PET-OMat-S (machine-learned potential) run on GaSc3N4 in Cm finished: cell volume per atom = 13.2 Å3/atom
GGA-PBE run on ordered Ta0.25Nb0.75N in Pmm2 finished: formation enthalpy = -1.14 eV/atom
PET-OMat-S+D3(BJ) (machine-learned potential) run on t-tellurium, +1.5% biaxial strain in the (0001) plane finished: cell volume per atom = 33.0 Å3/atom [expt.: unstrained Te (P3221): volume = 33.77 Å³/atom (diffraction)]
GGA-PBEsol run on molybdenum(IV) telluride, ultrathin sheet (remark: without LO-TO splitting) finished: maximum zone-center phonon frequency (no LO-TO splitting) = 295 1/cm
GGA-PBEsol run on Ba3Sr3Mn2N6 in P-6, +1.5% biaxial strain in the (0001) plane finished: theoretical band-gap energy = 0.00 eV
GGA-PBE run on O2PbSn, ultrathin sheet, +0.5% uniaxial strain in its plane, at right angles to a shortest lattice vector finished: energy difference ΔE with respect to the unstrained lattice = 0.022 meV per atom, uniaxial stress (tension positive) = 0.057 N/m
GGA-PBEsol run on spinel CdY2S4 in Fd-3m (remark: doubtful) finished: εs = 14.3
PBE+D3(BJ) run on Al2NP in P-6m2 finished: cell volume per atom = 19.2 Å3/atom